First-principles data

According to HSE06, on the structure from r2SCAN+rVV10, Na2O4S (P-3m1, no. 164) has an ε_∞ (HSE06) of 2.22. According to r2SCAN+rVV10, NaBe4P3 (Cmcm) has a D_calc of 2.30 g/cc, an energy relative to competing phases of -23 meV/atom and a cohesive energy (E_coh) of 3.86 eV atom⁻¹. According to r2SCAN, for the best-conducting or the mean polarisation, BiO2Y2 (I4/mmm, no. 139) has an energy of the lowest-lying plasmon mode for the most conducting or the mean polarization of 2.31 eV. At the r2SCAN+rVV10 level, ClCsF (Pbam, no. 55) shows a D_calc of 2.92 g/cc and a cohesive energy (E_coh) of 2.98 eV atom⁻¹. According to DFT (r2SCAN), Ca2ZnP2 (Ibam) has a formation energy from the elements of -1.12 eV atom⁻¹. According to Boltzmann equation in PET-MAD, on a structure that the potential relaxed and DFT didn't, Cs2Au2TiTe4 (P42/mcm) (temperature: 300) has a MLIP-BTE fraction of phonon thermal conductivity arising from intermode tunneling at 300 K of 18 %, a relative contribution of four-phonon processes to the scattering of heat-carrying modes at 300 K, from the Boltzmann transport equation with a machine-learned potential of 12 % and a Λ at κ_cum/κ_L = 0.5 (MLP-based phonon BTE, 300 K) of 15.7 nm. At the DFT (r2SCAN) level, BBeNb2P (P-6m2, no. 187) shows a D_calc of 6.33 g/cc, an energy relative to competing phases of 2 meV/atom, a cohesive energy (E_coh) of 6.12 eV atom⁻¹ and a N(E_F) of 0.12 per eV per atom. According to DFT (r2SCAN), Rb2SiTe4Zn (C2, no. 5) has a cell volume per atom of 38.4 Å³ per atom. At the DFT (r2SCAN) level, chalcopyrite CaGeN2 shows a degree of cancellation of the positive thermal expansivity contribution by negative-γ phonon modes at T = 300 K (r2SCAN meta-GGA) of 1 % and a coefficient of linear thermal expansion α along the lowest-expansion axis (300 K, r²SCAN) of -1.7 ×10⁻⁶ K⁻¹. At the r2SCAN, for the best-conducting or the mean polarisation level, Hf2OsV3 (P63/mmc, no. 194) shows an energy of the lowest-lying plasmon mode for the most conducting or the mean polarization of 19.98 eV. At the phonons alone in PBEsol, with the spins held in order, at 300 K level, Fe3Ge (Fm-3m, no. 225) shows an electron-phonon resistivity ρ_e-ph at T = 300 K of 11.14 μΩ·cm and a mean free path of conduction electrons at 300 K limited by lattice vibrations alone of 14.9 nm. At the DFT (r2SCAN) level, B2 YZn (Pm-3m) shows a formation energy from the elements of -0.39 eV atom⁻¹. In the lab, it shows a formation enthalpy of -89.79 kJ/mol (powder, 298 K, zinc vapour pressure by dew point). According to r2SCAN+rVV10, harmonic, beta-GaHO2 has a frequency of the lowest-lying optic mode at the Brillouin-zone centre (r²SCAN, imaginary taken as negative) of 157 cm-1, a max. phonon frequency at q = 0 (r2SCAN, without NAC) of 2597 cm-1, a lowest wavenumber of the cell-doubling phonons calculated with r2SCAN (negative if imaginary) of 103 cm-1, a r²SCAN minimum phonon frequency (negative if imaginary, otherwise set to 0) of 0 cm-1, a maximum phonon wavenumber at the r2SCAN level of 2804 cm-1 and an average phonon frequency ⟨ω⟩ calculated with r2SCAN of 715 cm-1. At the HSE06, on the structure from r2SCAN+rVV10 level, F6LiP (R-3, no. 148) shows an ε_∞ (HSE06) of 1.68. According to DFT (r2SCAN), ZnS2 (Pa-3) has a cell volume per atom of 17.5 Å³ per atom. At the r2SCAN+rVV10 level, Li2SbTe9 (P-3m1) shows a formation energy from the elements of -0.28 eV atom⁻¹. At the r2SCAN+rVV10 with independent particles and HSE06's gap, where absorption reaches 1 per μm level, AsBrHg3Se4 (P63mc, no. 186) (remark: by direct transitions alone, 0.28 eV above the indirect gap) shows a photon energy at which the absorption coefficient reaches 1 μm⁻¹ of 2.19 eV. According to DFT (PBEsol), NaO6Te2 (C2/m, no. 12) has a cell volume per atom of 15.6 Å³ per atom. At the DFT (r2SCAN) level, Cs2O3Th (C2/m, no. 12) (temperature: 300) shows a r2SCAN-BTE phonon thermal conductivity at 300 K, maximised over all directions of 1.34 W m-1 K-1, a lowest principal lattice thermal conductivity at 300 K from the phonon Boltzmann equation with r2SCAN force constants of 0.71 W m-1 K-1, a ratio of κ_L in the most conductive direction to that in the least conductive at 300 K (Boltzmann transport, r²SCAN) of 1.88, a r2SCAN-BTE orientationally averaged lattice thermal conductivity at 300 K in the isotopically pure limit of 1.04 W m-1 K-1, an average phonon broadening relative to mode frequency at 300 K from the BTE with the r2SCAN functional of 6.0 % and an off-diagonal fraction κ_OD/κ_L at 300 K (BTE, r2SCAN) of 28 %. At the r2SCAN+rVV10 level, Lu2Se4Sn (Fd-3m, no. 227) shows a cell volume per atom of 29.4 Å³ per atom. According to optB86b-vdW, IOSc (P4/nmm, no. 129) has a computed smallest direct band-gap energy E_g,dir of 2.47 eV. According to DFT (r2SCAN), Pt3Ta (P21/m, no. 11) has a charge-current spin polarization P_j (majority spin positive) of 0.0 %, a smallest principal plasma frequency of 2.00 eV, a highest Drude plasma frequency along any direction of 3.00 eV, a ρλ figure of merit of 28.4 10⁻¹⁶ Ω m², a product of bulk resistivity and mean free path along the most favourable axis of 22.9 10⁻¹⁶ Ω m² and a ρ_0λ along the worst transport axis of 45.6 10⁻¹⁶ Ω m². According to DFT (r2SCAN), Au7Rb4Sn2 (R-3m, no. 166) has a cell volume per atom of 30.4 Å³ per atom. Experimentally, it has a volume of 29.88 Å³/atom (diffraction). At the anisotropic Eliashberg theory in r2SCAN level, AlB2Li2 (R-3m, no. 166) shows a superconducting transition temperature from anisotropic Eliashberg theory with the r2SCAN functional of 37.0 K.